Calculated properties

Task: estimate the CHGNet 0.3.0 (machine-learned potential) result for neodymium cuprate in I4/mmm, tetragonal (+1.5% equibiaxial strain in (001)).
Answer: strain energy per atom 5.446 meV atom⁻¹ and average in-plane stress (σ_xx + σ_yy)/2 (tensile > 0) 4.186 GPa

Task: estimate the GGA-PBE result for Hf1 Si4 Ti2 W1 in Pm, monoclinic (ε_[010] = -1%, uniaxial).
Answer: density of states within about 0.2 eV of the Fermi energy 0.518 states/eV per atom

Task: estimate the r²SCAN result for In2AlP2As in Cm.
Answer: orientationally averaged effective hole mass (harmonic average) 0.226 m_0

Task: estimate the PET-OMat-S (machine-learned potential) result for Co3 Hf1 in R-3m, rhombohedral.
Answer: c44 45.34 GPa, Poisson's ratio from the Hill-averaged bulk and shear moduli 0.349, isotropic aggregate V_P 4.429 km/s, aggregate shear-wave velocity V_S 2.134 km/s and elastic-constant Debye temperature T_D 305.5 K

Task: estimate the MS2 result for Co1 Ni1 Si4 in P4/mmm, tetragonal.
Answer: density of states within about 0.2 eV of the Fermi energy 0.181 states/eV per atom

Q: What does PBE+U give for O8 Rb3 Sc1 V2 in P-3m1, trigonal?
A: The largest local magnetic moment (spin contribution) is 0.000 Bohr magnetons.

Q: What does MACE-MPA-0 (machine-learned potential) give for C1 Hf1 N4 Ti4 in R3m, rhombohedral?
A: The volume is 10 Å3/atom.

Q: What does MEAM (force field) give for titanium nitride (ε_[110] = +1%, uniaxial)?
A: The strain energy per atom is 1.427 meV atom⁻¹ and the uniaxial stress σ (positive in tension) is 4.761 GPa.

Q: What does GGA-PBEsol give for InGa3As4 in P-43m?
A: The volume is 24 Å3/atom.

Task: estimate the HSE result for rock salt barium telluride (uniaxially strained by +3.6% along [001], zero transverse strain).
Answer: calculated E_g 2.0 eV

Q: What does PBE0@PBE give for Na2CO3 in C2/m (+2.4% biaxial strain in the (001) plane)?
A: The calculated E_g is 6.4 eV.

Task: estimate the PET-OMat-S (machine-learned potential) result for ZnMnSeTe in R-3m.
Answer: Voigt–Reuss–Hill shear modulus 24.82 GPa, VRH Young's modulus 64.86 GPa, c11 85.72 GPa, c12 33.45 GPa, c13 42.58 GPa and c33 96.88 GPa

Q: What does GGA-PBEsol give for ordered Cd0.5Zn0.5S in R3m, rhombohedral (ε_[0001] = -1.6%, uniaxial)?
A: The volume is 22 Å3/atom.

Q: What does GGA-PBEsol give for ordered LiTa0.5Nb0.5Se3 in R3, rhombohedral (remark: doubtful)?
A: The orientationally averaged effective hole mass (harmonic average) is 0.320 m_0.

Q: What does GGA-PBE give for B2 N1 Sb1 in P3m1, trigonal?
A: The formation energy from the elements is 0.8 eV per atom.

Task: estimate the r²SCAN result for zinc blende iron mononitride in F-43m, cubic (+1.2% equibiaxial strain in (001)).
Answer: volume 9 Å3/atom
Experimentally, unstrained FeN (F-43m) has a volume of 9.99 Å³/atom (diffraction).